PET-MAD-S 1.6 (machine-learned potential) gives YSc2InN4 in Cm a volume of 12.5 Å³ per atom.
DFT-r2SCAN predicts that Ru2CoNiSi8 in C2/m has a volume of 13.7 Å³ per atom.
DFT-PBE predicts that Ta2O5 in Pmm2 (uniaxially strained by -1.6% along [010]) has a volume of 12.6 Å³ per atom. In the lab, unstrained Ta2O5 (Pmmm) shows a volume of 12.73 Å³/atom (diffraction).
WC predicts that InF3 in Fm-3m has a volume of 9.9 Å³ per atom. In the lab, InF3 (R-3c) shows a volume of 15.19 Å³/atom (diffraction).